First-principles data

| formula | symmetry | theory | remark | calculated band gap Eg [eV] | measured |
|---|---|---|---|---|---|
| TiO2 | No. 148 | HSE06+D3 | - | 4.5 | TiO2 (anatase, I41/amd): band gap = 3.2 eV |
| KPrSnSe3 | No. 156 | HSE06 hybrid DFT | 4f levels left out | 1.9 | - |
| InO | No. 139 | evGW0 | - | 2.0 | - |
| PdSe2 | C2/c | HSE06 hybrid DFT | - | 0.9 | PdSe2 (orthorhombic, Pbca): band gap = 0.4 eV (polycrystal, thermal gap, p-type) |